At the PBEsol level, orthorhombic Cu<sub>3</sub>SSe<sub>2</sub> (Cmcm) shows an electronic DOS in a window of about ±0.4 eV centered on the Fermi energy of 0.355 states/eV per atom.
According to MACE-MPA-0 (machine-learned potential), hcp Er (remark: not the ground state) has an average volume per atom of 30.5 Å3/atom. As measured, Er (P63/mmc) has a volume of 30.64 Å³/atom (diffraction).
At the MACE-MPA-0 (machine-learned potential) level, hexagonal MgB<sub>2</sub> (P6/mmm) (lattice fixed to that of HoB<sub>2</sub>) shows an incompressibility of 73 GPa. Experiment gives unstrained MgB2 (hexagonal MgB2 (AlB2 type), P6/mmm) a bulk modulus of 155 GPa (powder, 300 K, synchrotron x-ray diffraction in diamond anvil cell).
At the PBEsol level, tetragonal NaGa<sub>2</sub> (I4/mmm) (remark: without LO-TO splitting) shows a highest phonon wavenumber at q = 0 (without LO–TO splitting) of 178 1/cm.
At the r2SCAN level, Li3TaO4 (Pmn21) shows a theoretical bandgap of 5.92 eV. As measured, Li3TaO4 (alloy, Fm-3m) has a band gap of 4.65 eV.
According to PBEsol, cubic AuO<sub>2</sub> (Fd-3m) (remark: doubtful) has an electronic DOS in a window of about ±0.4 eV centered on the Fermi energy of 0.953 states/eV per atom.
According to PET-OMat-S (machine-learned potential), monoclinic TaNbP<sub>2</sub> (Cm) has a Hill shear modulus of 111.1 GPa and a Young's modulus E in the Hill approximation of 280.7 GPa.
At the MACE-MPA-0 (machine-learned potential) level, trigonal CsRbZrF<sub>6</sub> (P-3m1) (uniaxial strain ε = -1.5% along [1-100]) shows a strain-induced change in total energy of 0.375 meV per atom and a uniaxial stress σ (positive in tension) of -0.399 GPa.